CsCl-type CsI (Pm-3m) by PBE+D3 (remark: without LO-TO splitting) → maximum zone-center phonon frequency (no LO-TO splitting) 58 cm⁻¹ [observed: highest zone-centre phonon = 63.71 cm⁻¹ (measured phonon dispersion)]